Simulation summary

## low quartz (silica)
non-SCC DFTB (tight binding) results
remark: without LO-TO splitting
highest-frequency Γ mode without LO–TO splitting: 1178 cm-1
experimental value: highest zone-centre phonon = 1157 cm⁻¹ (1.5 K, infrared reflectivity fit)

## GaVO4 (Cmcm)
r²SCAN results
ρ_calc: 4.462 g cm⁻³
mean NN distance: 1.747 Å
unit-cell parameter a: 5.577 Å
lattice parameter b: 8.193 Å
length of lattice vector c: 6.017 Å
average distance from Ga to its 6 nearest neighbors: 1.984 Å

## CuC2As3 (Cmcm)
r²SCAN+D3(BJ) results
mean density of states in a window of roughly ±0.4 eV centred on E_F: 0.306 states/eV per atom

## rhombohedral KNbO3 (R3m), -2% biaxial strain in the (0001) plane
r²SCAN results
lowest zone-center optical phonon frequency (negative if imaginary): 179.1 cm-1
ε_∞ (isotropic average): 5.013
polarization-averaged long-wavelength refractive index: 2.239
refractive index difference n_e − n_o: -0.054
experimental value: unstrained KNbO3 (Amm2): electronic permittivity = 4.69, refractive index = 2.2 (single crystal, at 633 nm); unstrained KNbO3 (orthorhombic, Amm2): size of the birefringence = 0.1789 (single crystal, at 532 nm)

## CuAlSiSe4 (I-4)
HSE06 results
lowest zone-center optical phonon frequency (negative if imaginary): 73.75 cm-1

## Mg3Hf2ZrIr3In3 (Imm2)
PBEsol results
remark: doubtful
ε_∞ (isotropic average): 19.72
polarization-averaged long-wavelength refractive index: 4.441

## Ti3IrCuIn3 (P-6)
PET-MAD-S 1.6 (machine-learned potential) results
volume: 17.5 A^3/atom

## CsKBe2Br6 (Cm), -0.75% biaxial strain in the (100) plane
HSE06 results
calculated minimum direct band gap: 5.764 eV

## InPS3 (Immm)
vdW-DF3-opt2 results
formation enthalpy: -0.37 eV/atom

## InVO2 (R-3m), +3% shear strain between [0001] and [1-100]
PBEsol results
remark: without LO-TO splitting
highest-frequency Γ mode without LO–TO splitting: 486 cm-1

## AgInSe2O8 (C2/m)
PBEsol results
remark: doubtful
directional harmonic mean hole mass ⟨1/m_h*⟩⁻¹: 3.343 m_e

## ScMnPb (P6_3/mmc)
PBEsol results
Poisson's ratio from the Hill-averaged bulk and shear moduli: 0.278
v_L (polycrystal): 3.970 km s⁻¹
aggregate shear-wave velocity V_S: 2.201 km s⁻¹
Debye temperature from elastic constants: 272.9 K

## platinum disulfide (R-3m), -3.6% biaxial strain in the (0001) plane, other dimensions held
vdW-DF-cx results
calculated E_gap: 0.39 eV
experimental value: unstrained PtS2 (P-3m1): band gap = 0.95 eV

## Ti2O (Cmcm)
LDA results
formation enthalpy: -2.12 eV/atom

## chalcopyrite silver gallium sulfide, -1.5% biaxial strain in the (110) plane
HSE06 results
calculated E_gap: 2.29 eV
experimental value: unstrained AgGaS2 (chalcopyrite, I-42d): band gap = 2.75 eV

## ZrTaAg (P4/nmm)
MS2 results
volume: 18.8 A^3/atom

## Mg3ZrRh4 (P4/mmm)
PBEsol results
resistivity ρ at 300 K: 6.6 uOhm cm

## RbLiTeBr6 (P312)
HSE06 results
volume: 37.5 A^3/atom

## LuScN2 (Cmmm)
PET-OMAD-S (machine-learned potential) results
lowest zone-center optical phonon frequency (negative if imaginary): 132.0 cm-1

## Ir2As2TeSe (P2_1)
r²SCAN results
static dielectric constant κ: 20.5

## SrNiAgZn2 (Cmcm)
PBEsol results
Debye temperature from elastic constants: 217.7 K

## ScZr4Mg (Cmmm)
r²SCAN results
remark: doubtful: the cell is unstable against strain in DFT
bulk modulus K: 67 GPa

## PbBiO2F (P2_1/m)
PBEsol results
calculated minimum direct band gap: 2.432 eV

## copper(I) tetraiodomercurate(II) (P-42m)
PET-OMAD-S (machine-learned potential) results
c44: 12.00 GPa
Poisson's ratio from the Hill-averaged bulk and shear moduli: 0.314
v_L (polycrystal): 2.350 km s⁻¹
aggregate shear-wave velocity V_S: 1.223 km s⁻¹
Debye temperature from elastic constants: 128.0 K